Computed values

PBE+D3(BJ) predicts that gamma-In2S3 [P-3m1] has a G_VRH of 20.20 GPa, a Young's modulus E in the Hill approximation of 51.80 GPa, an elastic tensor component C11 of 112.2 GPa, an elastic tensor component C12 of 39.12 GPa and an elastic tensor component C13 of 16.53 GPa.

PET-OMat-S (machine-learned potential) predicts that Ba2 O6 Ta1 Ti1 [P4/mmm, tetragonal] has a G_VRH of 96.58 GPa, a Young's modulus E in the Hill approximation of 240.7 GPa, an elastic tensor component C11 of 309.8 GPa, an elastic tensor component C12 of 95.97 GPa, an elastic tensor component C13 of 89.73 GPa and an elastic tensor component C33 of 257.0 GPa.

PET-OMat-S (machine-learned potential) predicts that Cu1 Ni1 Pd1 Sn1 [Pmm2, orthorhombic] has a G_VRH of 36.21 GPa, a Young's modulus E in the Hill approximation of 100.0 GPa, a Poisson's ratio (Voigt–Reuss–Hill average) of 0.381, a longitudinal acoustic velocity (polycrystalline average) of 4.379 km s⁻¹, a transverse wave speed cT in a polycrystalline solid of 1.919 km s⁻¹ and a Debye characteristic temperature from elastic data of 263.5 K.

MACE-MPA-0 (machine-learned potential) predicts that Au1 Ni1 Sn8 [C222, orthorhombic] has a G_VRH of 13.43 GPa and a Young's modulus E in the Hill approximation of 37.17 GPa.

EAM (force field) predicts that Co4 Fe3 Pd4 Pt1 [Pmm2, orthorhombic] has a G_VRH of 56.36 GPa, a Young's modulus E in the Hill approximation of 153.4 GPa, a Poisson's ratio (Voigt–Reuss–Hill average) of 0.361, a longitudinal acoustic velocity (polycrystalline average) of 4.847 km s⁻¹, a transverse wave speed cT in a polycrystalline solid of 2.262 km s⁻¹ and a Debye characteristic temperature from elastic data of 323.6 K.

PET-OMAD-S (machine-learned potential) gives fcc Ir [Fm-3m, cubic] a G_VRH of 260.1 GPa, a Young's modulus E in the Hill approximation of 637.1 GPa, an elastic tensor component C11 of 675.3 GPa, an elastic tensor component C12 of 240.9 GPa, an elastic tensor component C44 of 293.4 GPa and a Poisson's ratio (Voigt–Reuss–Hill average) of 0.225. Measurements on it find a shear modulus of 209.6 GPa (polycrystal, 293 K), a Young's modulus of 528 GPa, a C11 of 580 GPa (single crystal, 300 K), a C12 of 242 GPa (single crystal, 300 K), a C44 of 256 GPa (fcc, 298 K) and a Poisson's ratio of 0.26 (fcc, 293 K).

EAM (force field) gives Co2 Fe1 Pd1 [P4/mmm, tetragonal] a G_VRH of 54.11 GPa, a Young's modulus E in the Hill approximation of 146.4 GPa, an elastic tensor component C11 of 200.6 GPa, an elastic tensor component C12 of 149.2 GPa, an elastic tensor component C13 of 147.8 GPa and an elastic tensor component C33 of 200.8 GPa.

PET-MAD-S 1.6 (machine-learned potential) gives N2 Nb1 Ti1 [Pmm2, orthorhombic] a G_VRH of 214.1 GPa, a Young's modulus E in the Hill approximation of 503.0 GPa, a Poisson's ratio (Voigt–Reuss–Hill average) of 0.174, a longitudinal acoustic velocity (polycrystalline average) of 8.913 km s⁻¹, a transverse wave speed cT in a polycrystalline solid of 5.597 km s⁻¹ and a Debye characteristic temperature from elastic data of 844.6 K.